{"compound": "MnP-type PdSi", "space_group": "Pnma", "system": "-1.2% uniaxial strain along [001]", "experiment": "unstrained PdSi (Pnma): volume 14.65 Å³/atom (diffraction)", "method": "MS0", "volume [Å³ per atom]": 14.5}
{"compound": "monoclinic MgBeCd4Se2Te4", "space_group": "#5", "system": "-1% uniaxial strain along [010]", "method": "PBEsol", "volume [Å³ per atom]": 29.4}
{"compound": "Ti3Mo3AgCu", "space_group": "R3", "method": "PBEsol", "volume [Å³ per atom]": 15.1}
{"compound": "CsNO3", "space_group": "R3m", "experiment": "CsNO3 (P31): volume 18.00 Å³/atom (diffraction)", "method": "MACE-MPA-0 (machine-learned potential)", "volume [Å³ per atom]": 22.6}
{"compound": "tetragonal LaNi2P2", "space_group": "#139", "system": "at 2.5 GPa", "experiment": "LaNi2P2 (I4/mmm) at ambient pressure: volume 15.47 Å³/atom (diffraction)", "method": "LDA", "volume [Å³ per atom]": 14.4}
{"compound": "monoclinic Na3LiSr2O4", "space_group": "#8", "system": "+1% biaxial strain in the (100) plane", "method": "MACE-MPA-0+D3(BJ) (machine-learned potential)", "volume [Å³ per atom]": 14.7}
{"compound": "cubic ScZrRuRh", "space_group": "#216", "method": "r2SCAN", "volume [Å³ per atom]": 16.9}
{"compound": "orthorhombic NbNi3", "space_group": "#59", "system": "+2% uniaxial strain along [010]", "experiment": "unstrained NbNi3 (Pmmn): volume 12.44 Å³/atom (diffraction)", "method": "HSE06", "volume [Å³ per atom]": 12.0}